Benchmark for NiRe2O8·4H2O (P-1)

### Volume
| source | value | notes |
|---|---|---|
| r2SCAN+U+rVV10 | 10.8 Å³/atom | calculated |
| experiment | 11.75 Å³/atom | diffraction |